We ran RPBE on Ca2Ir2Si [C2/c] (compare: elements) and found that its V0 (RPBE) is 21.09 Å³/atom and its ΔEf (RPBE) is -0.700 eV per atom. In the lab, Ca2Ir2Si (C2/c) shows a volume of 20.21 Å³/atom (diffraction).